{"formula": "AgCsSe", "sg": "P4/nmm, tetragonal", "xc": "PBEsol", "volume [Å³/atom]": 29.3}
{"formula": "InAlZnTi3", "sg": "I4/mmm, tetragonal", "xc": "HSE06", "volume [Å³/atom]": 16.7}
{"formula": "Zr4TiS3Se7", "sg": "P3m1, trigonal", "xc": "vdW-DF2", "volume [Å³/atom]": 26.7}
{"formula": "NbTaLi2Se6", "sg": "R3, rhombohedral", "xc": "r2SCAN", "volume [Å³/atom]": 22.3}
{"formula": "zinc blende indium monobismuthide", "lab value": "InBi (P4/nmm): volume = 29.88 Å³/atom (diffraction)", "xc": "r2SCAN", "volume [Å³/atom]": 38.6}
{"formula": "Mg3VO4", "sg": "P2/c", "case": "-2.4% biaxial strain in the (100) plane", "xc": "PBEsol", "volume [Å³/atom]": 9.0}
{"formula": "CrVO4-type indium orthovanadate", "lab value": "volume = 13.53 Å³/atom (diffraction)", "xc": "LDA", "volume [Å³/atom]": 13.0}
{"formula": "CdBa2", "sg": "C2/m, monoclinic", "lab value": "CdBa2 (I4/mmm): volume = 46.23 Å³/atom (diffraction)", "xc": "PBEsol", "volume [Å³/atom]": 43.5}